First-principles data

[LDA] C18H8N4O2 in C2/m: mean atomic volume = 9 A^3/atom; vs lab value: volume 10.04 Å³/atom (296 K, diffraction)